DFT results

| Compound | Space group | Case | Functional | Result | experimental value |
|---|---|---|---|---|---|
| tetragonal AlGa2NAs2 | I-4m2 | - | DFT (r2SCAN) | calculated band gap 0.35 eV | - |
| white tin (Sn) | - | (001) in-plane biaxial strain of +1% | PBE+D3(BJ) | density of states within about 0.2 eV of the Fermi level 0.482 states/eV per atom; mean Fermi velocity 12.70 10⁵ m/s; energy relative to the unstrained cell 2.054 meV/atom; mean in-plane stress, positive in tension 1.213 GPa | - |
| fcc Ag | - | - | DFT (LDA) | density of states within about 0.4 eV of the Fermi level 0.269 states/eV per atom | - |
| hexagonal Be | P6_3/mmc | under 6 GPa | PET-OMAD-S (machine-learned potential) | shear modulus (Hill average) 147.4 GPa; Young's modulus (Hill average) 328.0 GPa; elastic constant C11 321.2 GPa; elastic constant C12 57.51 GPa; elastic constant C13 39.15 GPa; elastic constant C33 356.5 GPa | Be (P63/mmc) at ambient pressure: C12 = 26.7 GPa (single crystal, 298 K, adiabatic), C13 = 14 GPa (single crystal, 300 K), C33 = 336.4 GPa (single crystal, 298 K, adiabatic); Be (hcp, P63/mmc) at ambient pressure: shear modulus = 145 GPa (polycrystal, 298 K, hot extruded from powder, textured, torsion test), Young's modulus = 290 GPa, C11 = 292.3 GPa (single crystal) |
| half-Heusler BiFeNb | - | - | PET-OMAD-S (machine-learned potential) | longitudinal speed of sound in a polycrystal 4.625 km/s; transverse speed of sound in a polycrystal 2.308 km/s; elastic Debye temperature 293.8 K | - |
| ZrAl3 | Pm-3m | on the lattice of ZrIr3 | DFT (PBE) | bulk modulus 152 GPa | - |
| CsAu | Pm-3m | +2.4% biaxial strain in the (110) plane | HSE06@PBE | calculated band gap 1.02 eV | unstrained CsAu (Pm-3m): optical gap = 2.6 eV (optical absorption) |
| CuScO2 | R-3m | on the lattice of CuGaO2 | LDA (VWN) | calculated band gap 1.82 eV | unstrained CuScO2 (3-layer polytype, R-3m): optical gap = 3.88 eV (powder, UV-vis absorption spectra) |